crystal, space group, functional, remark, result, expt.
SSe2Te3W3, Pnnm, HSE, -, computed direct band gap 1.31 eV; computed band-gap energy (incl. SOC) 1.15 eV, -
O2Si, P-1, HSE, -, computed direct band gap 7.41 eV, "O2Si (P42/mnm): optical gap 8.75 eV (single crystal, 290 K, optical absorption threshold)"
Dy15F11H4O15, Cm, HSE, 4f levels left out, computed direct band gap 5.08 eV; computed band-gap energy (incl. SOC) 4.94 eV, -
BaPdSe, P213, r²SCANh, -, computed direct band gap 1.71 eV; computed band-gap energy (incl. SOC) 1.23 eV; density 6.61 g/cm^3; formation energy with respect to competing phases 251 meV atom⁻¹, -
Ga10Se13, R3, HSE, -, computed direct band gap 2.47 eV; computed band-gap energy (incl. SOC) 2.41 eV, -
AsGaO4, P21/c, HSE, -, computed direct band gap 3.21 eV, -
AgBiSe2, Fd-3m, r²SCAN, -, computed direct band gap 1.55 eV, -
C2LaN4Na, I422, HSE, -, computed direct band gap 4.44 eV, -
wolframite-type MoNiO4, -, r²SCAN+U+rVV10, -, computed direct band gap 2.53 eV; computed band-gap energy (incl. SOC) 2.42 eV, "band gap 1.7 eV (polycrystal, 295 K, optical reflectance edge)"
AlLaO6SrZr, R3, HSE, -, computed direct band gap 5.95 eV; computed band-gap energy (incl. SOC) 5.77 eV, -
Cl4HgLi2, Imma, r²SCAN+rVV10, -, computed direct band gap 2.61 eV, -
OSr, R3m, r²SCAN, -, computed direct band gap 3.87 eV, "OSr (NaCl structure, Fm-3m): smallest direct gap 5.79 eV (2 K, at X)"